Calculated properties

GaAl2P3 [Imm2, no. 44] by HSE06 → volume 20.5 Å³ per atom
Ti5ZnGa3 [P63/mcm, no. 193] by r2SCAN → volume 15.8 Å³ per atom
In3GaAs4 [P-43m, no. 215] by r²SCAN+rVV10 → volume 28.7 Å³ per atom
HfPd6Sn [P4/mmm, no. 123] by r2SCAN → volume 15.9 Å³ per atom
CaCu5 [P6/mmm, no. 191] by r2SCAN → volume 14.7 Å³ per atom
PbZr3O4F6 [Fm-3m, no. 225] by r2SCAN → volume 11.7 Å³ per atom
LaSeI [R-3m, no. 166] by r2SCAN → volume 39.2 Å³ per atom
Ba3Al3NbSi2O14 [P321] by HSE06 → volume 13.8 Å³ per atom
SrMo2O4(PO4)2 [P21/c, no. 14] by r2SCAN → volume 13.0 Å³ per atom
LaCrO3 [Pnma] by r2SCAN → volume 11.7 Å³ per atom; vs measured: volume = 11.77 Å³/atom (diffraction)
Ba3Mn2RuO9 [Cm, no. 8] by r²SCAN+U → volume 13.6 Å³ per atom
Mn3Ga2Al [P4/mmm, no. 123] by r2SCAN → volume 14.1 Å³ per atom
alpha-Zn3(PO4)2 [C2/c] by HSE06 → volume 13.4 Å³ per atom; vs measured: volume = 12.80 Å³/atom (diffraction)
CeCdTl [P63/mmc, no. 194] by r2SCAN → volume 27.3 Å³ per atom
Au2TeS [Cm, no. 8] by r2SCAN → volume 25.9 Å³ per atom
Hf2CoAl3 [P63/mmc] by r2SCAN → volume 16.1 Å³ per atom